Computed values

Calculations on GeB (Iba2) with DFT-HSE06 yield an electronic density of states near the Fermi level (within about 0.2 eV) of 0.103 states/eV per atom.
Calculations on CsVS2 (C2/c) (-1% uniaxial strain along [010]) with DFT-PBEsol yield an electronic density of states near the Fermi level (within about 0.2 eV) of 0.577 states/eV per atom, a spin polarization ratio near the Fermi energy of -48.63 %, a largest atomic spin magnetic moment of 0.334 Bohr magnetons, an energy difference ΔE with respect to the unstrained lattice of 0.176 meV per atom and a longitudinal stress in uniaxial tension (+) or compression (−) of -0.191 GPa.
Calculations on PtSnTe₃S (P3m1) ([112̄0] axis strained uniaxially by -0.5%) with rVV10 yield an electronic density of states near the Fermi level (within about 0.2 eV) of 0.518 states/eV per atom, an energy difference ΔE with respect to the unstrained lattice of 0.094 meV per atom and a longitudinal stress in uniaxial tension (+) or compression (−) of -0.264 GPa.
With AM05, we obtain for LaLuZrGa2 (I-4m2) (at 2 GPa) an electronic density of states near the Fermi level (within about 0.2 eV) of 0.997 states/eV per atom.
Calculations on Mo₂P₃ (P6̄m2) (+1.5% equibiaxial strain in (0001)) with DFT-PBEsol yield an electronic density of states near the Fermi level (within about 0.2 eV) of 0.217 states/eV per atom, an energy difference ΔE with respect to the unstrained lattice of 5.621 meV per atom and a mean in-plane stress σ∥ (positive = tensile) of 3.826 GPa.
With MS-PBEl, we obtain for La2Y2PSbBi2 (P2/m) (+2.4% biaxial strain in the (100) plane) an electronic density of states near the Fermi level (within about 0.2 eV) of 0.147 states/eV per atom.
With DFT (LDA), we obtain for AuInPd₂ (P4mm) an electronic density of states near the Fermi level (within about 0.2 eV) of 0.367 states/eV per atom.
In the lab, NiAl (Pm-3m) shows a shear modulus of 71.5 GPa (B2, 298 K), a Young's modulus of 206 GPa (B2), a C11 of 199 GPa and a C12 of 135.4 GPa (single crystal). With DFT-r2SCAN, we obtain for B2 NiAl (Pm-3m) an electronic density of states near the Fermi level (within about 0.2 eV) of 0.402 states/eV per atom, an average band velocity magnitude at EF of 7.181 10⁵ m/s, a Voigt–Reuss–Hill shear modulus of 84.63 GPa, a VRH Young's modulus of 220.3 GPa, an elastic stiffness constant C11 of 240.6 GPa and an elastic stiffness constant C12 of 157.3 GPa.
Calculations on MgPt₂Al (I4/mmm) (at the lattice parameters of MgPt₂In) with DFT-r2SCAN yield an electronic density of states near the Fermi level (within about 0.2 eV) of 0.227 states/eV per atom and an average band velocity magnitude at EF of 10.86 10⁵ m/s.
With DFT-HSE06, we obtain for ScO₂ (P1̄) an electronic density of states near the Fermi level (within about 0.2 eV) of 0.108 states/eV per atom.
With DFT-HSE06, we obtain for Ti2ZnN (P63/mmc) (+2.4% uniaxial strain along [1-100], other dimensions held) an electronic density of states near the Fermi level (within about 0.2 eV) of 0.330 states/eV per atom, an energy difference ΔE with respect to the unstrained lattice of 7.725 meV per atom and a longitudinal stress in uniaxial tension (+) or compression (−) of 7.684 GPa.
Calculations on ordered W₀.₇₅Mo₀.₂₅ (Cmmm) with DFT-r2SCAN yield an electronic density of states near the Fermi level (within about 0.2 eV) of 0.442 states/eV per atom and an average band velocity magnitude at EF of 7.747 10⁵ m/s.
With DFT-HSE06, we obtain for L12 NbIr₃ ([111] axis strained uniaxially by +1%) an electronic density of states near the Fermi level (within about 0.2 eV) of 0.239 states/eV per atom, an average band velocity magnitude at EF of 8.158 10⁵ m/s, an energy difference ΔE with respect to the unstrained lattice of 3.017 meV per atom and a longitudinal stress in uniaxial tension (+) or compression (−) of 6.551 GPa.
With LAK, we obtain for Co2HfSi2 (I4/mmm) (+1.2% shear strain between [100] and [001]) an electronic density of states near the Fermi level (within about 0.2 eV) of 0.386 states/eV per atom.
With DFT-HSE06, we obtain for Ag₂AuIn (F4̄3m) an electronic density of states near the Fermi level (within about 0.2 eV) of 0.230 states/eV per atom.
With DFT-PBEsol, we obtain for TiNbGe (I4/mmm) an electronic density of states near the Fermi level (within about 0.2 eV) of 0.536 states/eV per atom, a Voigt–Reuss–Hill shear modulus of 41.25 GPa, a VRH Young's modulus of 113.7 GPa, an elastic stiffness constant C11 of 186.1 GPa, an elastic stiffness constant C12 of 180.8 GPa and an elastic stiffness constant C13 of 85.16 GPa.